According to r²SCAN, SrSi2 in R-3m has a D(E) averaged from about 0.2 eV below to about 0.2 eV above E_F of 0.169 states/eV per atom, an average Fermi velocity of 4.233 10⁵ m/s, a Voigt–Reuss–Hill shear modulus of 45.68 GPa, a VRH-averaged elastic modulus E of 109.5 GPa, a C11 of 124.1 GPa and a C12 of 35.07 GPa.

At the rSCAN level, Ta2ZrC3 in I4/mmm shows a D(E) averaged from about 0.2 eV below to about 0.2 eV above E_F of 0.286 states/eV per atom.

At the PBE level, hcp La (external pressure of 4 GPa) shows a D(E) averaged from about 0.2 eV below to about 0.2 eV above E_F of 1.745 states/eV per atom and an average Fermi velocity of 3.561 10⁵ m/s.

At the r²SCAN level, Nb2ZrC in P63/mmc shows a D(E) averaged from about 0.2 eV below to about 0.2 eV above E_F of 0.937 states/eV per atom.

At the r²SCAN level, Al2LaGe2 in P-3m1 shows a D(E) averaged from about 0.2 eV below to about 0.2 eV above E_F of 0.349 states/eV per atom, an isotropically averaged Drude plasma energy of 4.362 eV, an intraband plasma energy for polarisation parallel to the basal plane of 5.180 eV, a c-axis unscreened plasma energy of 1.848 eV, a direction-averaged resistivity scaling figure of merit (ρ_0λ) of 18.65 10⁻¹⁶ Ω m² and an in-plane ρλ product of 13.55 10⁻¹⁶ Ω m².

At the r²SCAN level, Cu in Fm-3m (+2.25% biaxial strain in the (001) plane) shows a D(E) averaged from about 0.2 eV below to about 0.2 eV above E_F of 0.286 states/eV per atom, an average Fermi velocity of 11.38 10⁵ m/s, an isotropically averaged Drude plasma energy of 9.205 eV, an intraband plasma energy for polarisation parallel to the basal plane of 9.217 eV, a c-axis unscreened plasma energy of 9.181 eV and a direction-averaged resistivity scaling figure of merit (ρ_0λ) of 6.639 10⁻¹⁶ Ω m². As measured, unstrained Cu (Fm-3m) has a plasma energy of 9 eV (approximate, Drude plasma energy), a plasma energy of 9.04 eV (unscreened Drude value) and a plasma energy of 8.8 eV (Drude fit to optical data).

At the LDA level, Al2SrSi2 in P-3m1 shows a D(E) averaged from about 0.2 eV below to about 0.2 eV above E_F of 0.154 states/eV per atom.

According to PBE, Cu2AgSb in P-6m2 has a D(E) averaged from about 0.2 eV below to about 0.2 eV above E_F of 0.477 states/eV per atom and an average Fermi velocity of 8.171 10⁵ m/s.